Simulation summary

| Compound | Symmetry | System | Method | Remark | Result | experiment |
|---|---|---|---|---|---|---|
| PaSb2 | - | (100) film, about 9 Å thick, with P for the outermost Sb | GGA-PBEsol | - | ionization potential 4.38 eV | - |
| BVS4 | I-4 | (100) surface, 10.1 Å film | GGA-PBEsol | - | ionization potential 5.25 eV | - |
| GaIn$_2$N$_3$ | No. 156 | neutral hydrogen interstitial (H$_{i}$), relative to the pure elements, supercell of 36 atoms | DFT-LDA | - | E$_{form}$ 0.69 eV | - |
| Ti3Co3GeSi2 | P-6 | - | GGA-PBE | - | formation enthalpy -0.73 eV/atom | - |
| CoNiGeSi | P21 | (001) surface, 9.0 Å film | GGA-PBE | - | calculated bandgap 0.00 eV | - |
| Bi2O2Se | I4/mmm | (100) surface, 7.7 Å film | r2SCAN meta-GGA | - | conduction band minimum below the vacuum level 3.30 eV | - |
| HgZn3S4 | P3m1 | (11-20) surface, 3.9 Å film | PBE+D3(BJ) | - | calculated bandgap 2.56 eV | - |
| NiPtSi$_4$Ti$_2$ | No. 6 | bismuth dopant on a silicon site (BiSi) (site 2 of 4), 25% Bi doping | GGA-PBE | - | N(E) within ~0.4 eV of E$_F$ 0.692 states/eV per atom | - |
| 3R-molybdenum(IV) telluride | - | two-dimensional (2D) nanosheet, number of layers: 2 | rev-vdW-DF2 | doubtful | conduction band minimum below the vacuum level 4.02 eV | MoTe2 (P63/mmc): electron affinity 4.14 eV (film, 5.6 nm, UPS valence edge combined with the Tauc gap) |
| MoS$_3$SeTa | No. 156 | - | r2SCAN+rVV10 | - | N(E) within ~0.4 eV of E$_F$ 0.327 states/eV per atom | - |
| Mo$_3$N$_4$W | No. 164 | oxygen dopant on a nitrogen site (ON) (next to 6 Mo), 6.25% O doping | DFT-LDA | - | N(E) within ~0.4 eV of E$_F$ 0.430 states/eV per atom | - |
| Al$_4$As$_5$Ga | No. 8 | - | PET-OMat-S (machine-learned potential) | - | isotropic shear modulus μ (Hill approximation) 39.72 GPa; isotropic Young's modulus in the Voigt–Reuss–Hill (VRH) scheme 99.05 GPa; ν$_{VRH}$ 0.247; Vickers hardness H$_V$ from an empirical formula 5.998 GPa; speed of sound (longitudinal, polycrystalline) 5.514 km s⁻¹; shear sound speed (polycrystalline) 3.197 km s⁻¹ | - |
| AsFeGaMn | No. 4 | - | SevenNet-0 (machine-learned potential) | - | isotropic shear modulus μ (Hill approximation) 38.58 GPa; isotropic Young's modulus in the Voigt–Reuss–Hill (VRH) scheme 102.5 GPa | - |
| NiPdSi$_2$ | No. 4 | - | GGA-PBE | - | N(E) within ~0.2 eV of E$_F$ 0.320 states/eV per atom | - |
| CNTi$_2$ | No. 59 | (010) slab, film 6.4 angstroms in thickness | GGA-PBEsol | - | N(E) within ~0.2 eV of E$_F$ 0.296 states/eV per atom | - |
| Ge$_3$N$_8$Si$_3$ | No. 174 | neutral vacancy on the silicon sublattice (VSi), 28-atom host supercell | GGA-PBE | doubtful: the moment doesn't fit the electron count, so bands are partly filled on this k-mesh | calculated maximum bandgap in the neighbourhood of the Fermi energy 2.076 eV; calculated electronic gap between occupied and empty levels 0.000 eV | - |
| beta-HgS | F-43m | (110) surface, 12.5 Å film | PBEsol+D3(BJ) | - | conduction band minimum below the vacuum level 4.99 eV | - |
| C15 Fe$_2$Lu | No. 227 | scandium dopant on a lutetium site (ScLu), 25% Sc doping | GGA-PBE | - | lattice constant a 7.092 Å; average distance from the dopant site to its 16 nearest neighbors 2.963 Å; relative change in mean atomic volume -1.907 % | - |
| willemite-II trisilicon tetranitride | - | neutral nitrogen interstitial (N$_{i}$), 28-atom supercell, N-rich conditions | r2SCAN meta-GGA | doubtful: it includes the strain energy of another functional's geometry | E$_{form}$ 4.62 eV | - |
| CdGeO$_8$Sn$_2$Zn$_2$ | No. 12 | - | optB88-vdW | - | atomic volume 13.4 A^3/atom | - |
| CuFe$_2$NPd | No. 123 | - | GGA-PBE | - | ρ$_{calc}$ 8.438 g/cm3; mean nearest-neighbour distance 2.086 Å; average distance from Cu to its 2 nearest neighbors 1.987 Å; average distance from Fe to its 2 nearest neighbors 1.913 Å | - |
| NaCl-type strontium monoxide | - | - | SevenNet-0 (machine-learned potential) | - | atomic volume 17.7 A^3/atom | volume 14.99 Å³/atom (diffraction) |
| HfZr7Si8 | C2 | - | GGA-PBE | - | N(E) within ~0.4 eV of E$_F$ 0.343 states/eV per atom; mixing energy relative to ZrSi and HfSi in the Cmcm structure 0.101 meV/atom | - |
| FeMnSSe | No. 25 | - | vdW-DF-cx | - | N(E) within ~0.2 eV of E$_F$ 0.981 states/eV per atom; mean carrier speed at the Fermi energy 2.160 10⁵ m/s; spin polarization around the Fermi energy -55.60 %; highest spin magnetic moment among all atomic sites 1.318 μB | - |